1. Sr7LaPt2 [R-3m]: r2SCAN, from the optical spectrum conduction-electron plasma energy 1.83 eV
2. triclinic erbium orthoborate [P-1]: PBE0, of the electrons alone, at long wavelengths optical birefringence 0.028, refractive index (RI) 1.851; vs expt.: ErBO3 (phase not stated): refractive index 1.825 (at 589 nm, greatest principal value)
3. monoclinic yttrium disilicate [P21/c], temperature: 300: Boltzmann equation in PET-MAD, on a structure that the potential relaxed and DFT didn't relative weight of the Wigner coherence term in κ_lat at room temperature (BTE with an ML interatomic potential) 6.13 %, MLIP-BTE ratio of four-phonon to total scattering for heat-conducting modes at room temperature 9.3 %, mean free path above which phonons carry half of the heat at room temperature (Boltzmann transport, machine-learned potential) 32.9 nm, MLIP lattice thermal conductivity in the a direction at room temperature from the phonon BTE 6.45 W/mK, κ_lat along the b axis at room temperature from the phonon Boltzmann equation with a machine-learned potential 5.51 W/mK, MLIP-based BTE lattice thermal conductivity along c at room temperature 5.91 W/mK; vs expt.: Y2Si2O7 (C2/m): thermal conductivity 6.5 W/(m K) (polycrystal, 295 K, TDTR on single grains), thermal conductivity 6.3 W/(m K) (polycrystal, 295 K, steady-state thermoreflectance)
4. Mg2Zn3Ga [P63/mmc]: linear response in r2SCAN electron-phonon coupling constant 0.39
5. tetragonal Ba2 N1 Na1 O4 W1 [P4mm]: DFT (r2SCAN) bulk modulus 90 GPa
6. hexagonal B4 Sc1 Ti1 [P6/mmm]: G0W0 from r2SCAN G0W0 electron lifetime at 2 eV 10.8 fs, mean free path for inelastic scattering of 2 eV electrons at the G0W0 level 5.7 nm, mean free path for inelastic scattering of 5 eV electrons at the G0W0 level 0.8 nm, τh at 2 eV (G₀W₀) 11.8 fs, hole IMFP at 2 eV (G0W0) 4.8 nm
7. K3TeSeSBr [Pm], (110) surface: DFT (r2SCAN) surface energy γ 0.17 J/m^2
8. hexagonal yttrium arsenide [P63/mmc], (10-12) face: DFT (r2SCAN) electron work function 2.89 eV
9. Zr8Ta3SbO26 [Pnc2], (101) surface: DFT-PBEsol (remark: may be polar) surface energy γ 1.64 J/m^2
10. monoclinic S4 Tm3 [C2/m]: DFT (r2SCAN) density 6.45 g/cm^3, energy relative to competing phases 57 meV per atom, electronic density of states at the Fermi level N(EF) 0.26 per eV per atom
11. monoclinic Ag1 Au2 Cu1 Si2 Te8 Zn2 [P2]: DFT (r2SCAN) magnetization M 0.00 μB/atom
12. orthorhombic La1 Rh1 S3 [Pnma], carriers: holes, per-atom: 0.1: DFT (r2SCAN) r2SCAN-calculated critical temperature for superconductivity at a hole doping level of 0.1 per atom 0.2 K, anisotropic Tc at a doping of 0.1 holes per atom (r2SCAN) 0.1 K, r2SCAN λep at a hole doping of 0.1 h⁺/atom 0.32, logarithmic average phonon frequency ω_log at 0.1 holes per atom in r2SCAN 19.6 meV
13. cubic Al4 Li16 Si1 Te12 [I23]: r2SCAN with the gap of HSE06, with independent particles extinction coefficient κ of the film at a wavelength of 248 nm 1.91, film refractive index at 248 nm 2.95
14. monoclinic Ce1 Hf1 O6 Sr2 [P21/c], temperature: 300: DFT (r2SCAN) maximum over directions of the r2SCAN lattice thermal conductivity (LTC) at room temperature 3.38 W/mK, κL (avg., isotopically pure, 300 K, r2SCAN-BTE) 3.19 W/mK, four-phonon scattering fraction for heat-carrying modes at room temperature from the Boltzmann transport equation with r2SCAN 12.3 %, phonon mean free path at 50% cumulative lattice thermal conductivity at room temperature (BTE, r2SCAN) 29.5 nm, lattice thermal conductivity along the a axis at room temperature from the Boltzmann transport equation with r2SCAN 3.10 W/mK, κL along b at room temperature (r2SCAN, phonon BTE) 3.08 W/mK
15. hexagonal Be1 C3 Ti3 [P63/mmc]: DFT-PBEsol volume 10.4 Å3/atom
16. La4Si3 [I-43d]: hybrid DFT (HSE06) density 5.23 g/cm^3, energy relative to competing phases -5 meV per atom
17. trigonal C2 Cl1 Ti3 [P-3m1]: DFT-PBEsol bulk resistivity at room temperature 32.4 uOhm cm
18. monoclinic F3 H1 Mn2 [P21/c]: r2SCAN+U largest local moment 4.27 μ_B, magnetization 0.00 T, E(lowest non-FM order) − E(FM) -36.3 meV per magnetic atom
19. tetragonal Al1 As2 Li1 Zn1 [P-4m2]: HSEsol calculated electronic band gap 1.79 eV
20. hexagonal Bi2 In1 Rh3 [P-6c2]: rev-vdW-DF2 density 11.17 g/cm^3, energy relative to competing phases 86 meV per atom, electronic density of states at the Fermi level N(EF) 0.56 per eV per atom
21. trigonal Mg2 O3 V1 [P-3m1], temperature: 300: r2SCAN+U (remark: without scattering by spins) lattice thermal conductivity along the most conductive direction at room temperature (BTE, r2SCAN+U) 31.95 W/mK, average lattice thermal conductivity of the isotopically pure crystal at room temperature (BTE, r2SCAN+U) 31.81 W/mK, r2SCAN+U phonon thermal conductivity in the a direction at room temperature from Boltzmann transport theory 31.95 W/mK, lattice thermal conductivity along the b axis at room temperature (BTE, r2SCAN+U) 31.95 W/mK, r²SCAN+U Boltzmann transport lattice thermal conductivity κ_lat along [001] at room temperature 24.67 W/mK
22. Nb5NiAl2 [I4/mcm]: DFT-PBEsol volume 16.2 Å3/atom
23. trigonal Mo1 S3 Se1 W1 [P3m1], temperature: 300: r2SCAN+rVV10 c-axis lattice thermal conductivity at room temperature from the Boltzmann transport equation with r2SCAN 1.05 W/mK
24. orthorhombic Ge1 Ti3 [Cmcm]: DFT (r2SCAN) calculated electronic band gap 0.00 eV